Simulation summary

## K2Ir3O8 (space group No. 12), neutral V_O, O-rich growth conditions
DFT (r2SCAN) results
energy of formation: 2.67 eV

## TlY6S4 (space group No. 63)
DFT (r2SCAN) results
net spin moment: 0.00 Bohr magnetons per atom

## MnRh3 (space group No. 221), neutral V_Rh
r²SCAN+rVV10 results
vacancy-induced Δμ_tot: 0.00 Bohr magnetons

## BaPb(BO3)2 (space group R-3)
a search for surface states (r²SCAN) results
remark: may differ on a face or cut of like energy
computed in-gap extent of unoccupied surface states below the bulk CBM: 0.41 eV
computed extension of filled surface states into the gap from the valence band edge: 0.37 eV
computed portion of the bandgap spanned by surface states: 0.77 eV

## titanite-type CaTiGeO5 (space group No. 14)
hybrid DFT (HSE06) results
E_form: -2.73 eV per atom

## LuYO2(O2) (space group No. 8)
hybrid DFT (HSE06) results
computed smallest direct band-gap energy Eg,dir: 5.94 eV

## wurtzite LiBr (space group No. 186)
G₀W₀@r²SCAN results
computed QP gap at the G0W0 level: 8.02 eV
expt.: LiBr (rock salt, Fm-3m): band gap = 7.6 eV (mostly low-temperature values)

## tetragonal SrSnO3 (space group No. 140)
r²SCAN+rVV10 results
volume per atom: 13.2 Å³ per atom
expt.: SrSnO3 (Pnma): volume = 13.13 Å³/atom (diffraction)

## SrMg3Ga (space group No. 11), (010) surface
RPA, on RPBE's structures results
E_ads^RPA(CO): -0.74 eV

## LaPd2B2C (space group No. 139), (110) surface
DFT (r2SCAN) results
surface energy: 1.38 J/m^2

## cuprite Cu2O, Si_O
r²SCAN, against HSE06's band edges results
position of the defect's donor level below E_CBM: 1.35 eV
acceptor level position above Ev: 1.59 eV
depth of the deepest CTL from the closest band edge: 0.68 eV

## Hf2ZrC3 (space group No. 164), (10-12) surface
DFT (r2SCAN) results
surface energy: 1.82 J/m^2

## MgInAlTe4 (space group No. 82)
QSGW with the vertex results
bandgap Eg (QSGW + vertex): 2.82 eV
minimum vertical gap Eg,dir at the vertex-corrected QSGW level: 2.93 eV

## Hf14ZrNbO32 (space group P1)
DFT (r2SCAN) results
computed energy gap: 0.66 eV

## MgTaN2 (space group No. 166)
DFT (r2SCAN) results
bulk modulus B0: 236 GPa

## Ba2SiS4 (space group No. 11)
derived from HSE06, and from the study of self-trapping (r²SCAN+rVV10, with the carrier's self-interaction removed), with any spin-orbit correction results
computed bandgap with any SOC correction, minus the depth of the hole polaron level: 3.04 eV